PBEsol gives ordered Sc$_2$ZnSe$_{0.5}$S$_{0.5}$ (Amm2, No. 38) (1/1 superlattice) a mean density of states in a window of roughly ±0.4 eV centred on E$_F$ of 0.642 states/eV per atom. r2SCAN+D3(BJ) predicts that NbTe$_4$V (P$\bar{3}$m1, No. 164) (3/3 superlattice) has a mean density of states in a window of roughly ±0.4 eV centred on E$_F$ of 0.625 states/eV per atom, a degree of spin polarisation around E$_F$ of 39.52 % and a highest spin moment of any atom of 1.578 Bohr magnetons. LDA gives CrFe$_2$Ru (I$\bar{4}$m2, No. 119) a mean density of states in a window of roughly ±0.4 eV centred on E$_F$ of 1.451 states/eV per atom and a highest spin moment of any atom of 0.000 Bohr magnetons. r2SCAN gives Ir$_3$Nb (P6$_3$/mmc, No. 194) a mean density of states in a window of roughly ±0.4 eV centred on E$_F$ of 0.378 states/eV per atom. PBEsol gives CoInNiPdSb (Pmm2, No. 25) (1/1 superlattice) a mean density of states in a window of roughly ±0.4 eV centred on E$_F$ of 0.767 states/eV per atom, a degree of spin polarisation around E$_F$ of -6.71 % and a highest spin moment of any atom of 0.288 Bohr magnetons. PBEsol gives BaAg2Ge2 (I4/mmm) a mean density of states in a window of roughly ±0.4 eV centred on E$_F$ of 0.366 states/eV per atom. r2SCAN predicts that ordered Ba$_{0.5}$Sr$_{0.5}$Ir (Pmc2$_1$, No. 26) has a mean density of states in a window of roughly ±0.4 eV centred on E$_F$ of 0.490 states/eV per atom. TASK gives ordered TaAs$_{0.5}$P$_{0.5}$ (Imm2, No. 44) (1/1 superlattice) a mean density of states in a window of roughly ±0.4 eV centred on E$_F$ of 0.159 states/eV per atom. Measurements on CeCuSi (P63/mmc) find an ordered moment of 1.25 μB (polycrystal, for Ce, 2.5 K, neutron powder diffraction). HSE06 gives CeCuSi (P6$_3$/mmc, No. 194) a mean density of states in a window of roughly ±0.4 eV centred on E$_F$ of 0.273 states/eV per atom, a degree of spin polarisation around E$_F$ of 26.45 % and a highest spin moment of any atom of 0.997 Bohr magnetons. PBEsol gives CoGeSi (P4/mbm, No. 127) (1/1 superlattice) a mean density of states in a window of roughly ±0.4 eV centred on E$_F$ of 0.400 states/eV per atom. rMS-RPBEl gives Ba$_2$GaHg$_3$Sr$_2$ (Pm, No. 6) (2/2 superlattice) a mean density of states in a window of roughly ±0.4 eV centred on E$_F$ of 0.845 states/eV per atom. HSE06 gives ordered TiTa$_{0.5}$Nb$_{0.5}$Bi (P4mm, No. 99) (1/1 superlattice) (remark: doubtful: the average over energy may be far from the value at the Fermi level itself, and can even change the other way) a mean density of states in a window of roughly ±0.4 eV centred on E$_F$ of 0.428 states/eV per atom.